C5H9Cl5MoNO2 (P21): calculated and measured properties

Volume. Calculations give 12.91 Å³/atom with r2SCAN+rVV10. Experiment gives 13.18 Å³/atom (100 K, diffraction).